When BaSr₂Sc₂O₆ (space group I4/mmm) is calculated with DFT-PBEsol, the direction-averaged hole mass mh (harmonic mean) is 1.318 m0. We ran DFT-r2SCAN on Na₅NpO₆ (space group C2/m) (+1.5% biaxial strain in the (100) plane) and found that its direction-averaged hole mass mh (harmonic mean) is 3.264 m0, its energy relative to the unstrained structure is 2.253 meV per atom and its mean in-plane normal stress in the tension-positive convention is 1.828 GPa. We ran DFT-PBEsol on Cu2CoI4 (space group Fmm2) (remark: doubtful: the gap is so narrow that the bands may be inverted) and found that its direction-averaged hole mass mh (harmonic mean) is 0.704 m0. We ran DFT-PBEsol on Zr₃Pt₂NiSi₃ (space group P3m1) (on the lattice of Ti3Pt2NiSi3) and found that its direction-averaged hole mass mh (harmonic mean) is 1.369 m0, its GH is 88.65 GPa, its E_VRH is 239.6 GPa, its elastic stiffness constant C11 is 383.2 GPa and its elastic stiffness constant C12 is 212.8 GPa. When CdI₃ (space group C2) is calculated with DFT (LDA) (remark: doubtful: it relaxed to a cell whose proportions differ from the given one's by over 8%), the direction-averaged hole mass mh (harmonic mean) is 1.007 m0. When C₁₈H₄Cl₄As₄S₄ (space group P1̄) (+3% uniaxial strain along [001]) is calculated with r²SCAN+D3(BJ) (remark: doubtful), the direction-averaged hole mass mh (harmonic mean) is 2.437 m0. We ran HLE16 on BaAl₂SnO₆ (space group R3̄) (on the lattice of BaAl2PbO6) (remark: doubtful) and found that its direction-averaged hole mass mh (harmonic mean) is 2.952 m0. We ran DFT-PBEsol on Sc₄In₃N₇ (space group I4/mmm) (at 12 GPa) (remark: doubtful: the gap is so narrow that the bands may be inverted) and found that its direction-averaged hole mass mh (harmonic mean) is 0.472 m0. When bismuth sulfobromide (BiSBr) (space group Pnma) (on the lattice of BiSI) is calculated with r²SCAN+D3(BJ) (remark: doubtful), the direction-averaged hole mass mh (harmonic mean) is 1.976 m0. When BTO (BaTiO₃) (space group Amm2) is calculated with DFT (LDA), the direction-averaged hole mass mh (harmonic mean) is 1.392 m0. When BeMn₃Te₄ (space group P4̄m2) (+1.5% uniaxial strain along [110]) is calculated with DFT-PBEsol, the direction-averaged hole mass mh (harmonic mean) is 0.776 m0, the largest on-site spin moment is 4.092 μB, the energy relative to the unstrained structure is 0.473 meV per atom and the uniaxial stress σ (positive in tension) is 0.389 GPa. We ran r²SCAN+D3(BJ) on C7H5NO5 (space group P-1) (-1.5% biaxial strain in the (001) plane) and found that its direction-averaged hole mass mh (harmonic mean) is 2.512 m0. We ran mTASK on SrPbCl₆ (space group R3̄m) (on the lattice of SrPtCl6) (remark: doubtful) and found that its direction-averaged hole mass mh (harmonic mean) is 0.568 m0. We ran rVV10 on C₄SeS₅ (space group Pc) (at 2 GPa) and found that its direction-averaged hole mass mh (harmonic mean) is 0.888 m0. When CuMn₂InTe₄ (space group I4̄2m) is calculated with DFT-PBEsol, the direction-averaged hole mass mh (harmonic mean) is 1.947 m0 and the largest on-site spin moment is 4.068 μB. We ran DFT-PBEsol on LaY₂Sc₃O₉ (space group Cm) (remark: doubtful) and found that its direction-averaged hole mass mh (harmonic mean) is 4.965 m0. When In2S3 (space group R-3c) (+0.5% uniaxial strain along [11-20]) is calculated with DFT-PBEsol, the direction-averaged hole mass mh (harmonic mean) is 0.666 m0, the energy relative to the unstrained structure is 0.124 meV per atom and the uniaxial stress σ (positive in tension) is 0.387 GPa. When CuAgCdSiSe2Te2 (space group Aem2) is calculated with HLE17 (remark: doubtful), the direction-averaged hole mass mh (harmonic mean) is 0.634 m0. We ran r²SCAN+rVV10 on InAl₃STe₅ (space group Cm) (at 4.5 GPa) and found that its direction-averaged hole mass mh (harmonic mean) is 0.747 m0. When Tl₂BaCd₂Se₄ (space group C2/m) is calculated with vdW-DF-cx, the direction-averaged hole mass mh (harmonic mean) is 0.826 m0. We ran DFT-r2SCAN on Pb₅SnS₅Se (space group Pm) (remark: doubtful) and found that its direction-averaged hole mass mh (harmonic mean) is 0.127 m0. We ran DFT-PBEsol on silica (SiO₂) (space group Ama2) (at 16 GPa) and found that its direction-averaged hole mass mh (harmonic mean) is 2.692 m0. We ran rVV10 on silicon diselenide (SiSe₂) (space group P3̄m1) (remark: doubtful: the gap is so narrow that the bands may be inverted) and found that its direction-averaged hole mass mh (harmonic mean) is 0.367 m0. As measured, WSe2 (1H monolayer, P63/mmc) has a hole mass of 0.42 m_e (monolayer, doped, scanning SET compressibility). When tungsten diselenide (WSe₂) (space group P6̄m2) is calculated with GFN1-xTB (tight binding) (remark: doubtful: it relaxed to a cell whose proportions differ from the given one's by over 8%), the direction-averaged hole mass mh (harmonic mean) is 0.921 m0. We ran rev-vdW-DF2 on Sc2CdGeO5 (space group P3m1) and found that its direction-averaged hole mass mh (harmonic mean) is 2.044 m0 and its median ħω of optical transitions is 5.697 eV. When GaAl₄As₅ (space group I4̄m2) (+2% uniaxial strain along [110]) is calculated with vdW-DF, the direction-averaged hole mass mh (harmonic mean) is 0.230 m0. We ran DFT-PBEsol on BaCaBiBr (space group R3̄m) (on the lattice of BaCaSbBr) and found that its direction-averaged hole mass mh (harmonic mean) is 1.687 m0, its GH is 13.34 GPa, its E_VRH is 35.23 GPa, its elastic stiffness constant C11 is 49.52 GPa and its elastic stiffness constant C12 is 29.12 GPa. We ran DFT-PBEsol on Sr₂CaSn₃O₉ (space group Pm) and found that its direction-averaged hole mass mh (harmonic mean) is 2.461 m0. When Sr₄Sn₃O₁₀ (space group I4/mmm) (+2.4% biaxial strain in the (100) plane) is calculated with DFT-PBEsol, the direction-averaged hole mass mh (harmonic mean) is 1.278 m0, the energy relative to the unstrained structure is 13.84 meV per atom and the mean in-plane normal stress in the tension-positive convention is 6.549 GPa. When ilmenite cadmium metastannate is calculated with DFT-HSE06 (remark: doubtful), the direction-averaged hole mass mh (harmonic mean) is 2.566 m0. We ran DFT-PBEsol on Zn₄SSe₃ (space group Amm2) (-0.5% uniaxial strain along [010]) and found that its direction-averaged hole mass mh (harmonic mean) is 0.248 m0, its energy relative to the unstrained structure is 0.175 meV per atom and its uniaxial stress σ (positive in tension) is -0.414 GPa. We ran r²SCAN+D3(BJ) on GeSSe (space group Ima2) (on the lattice of SiSSe) and found that its direction-averaged hole mass mh (harmonic mean) is 1.843 m0.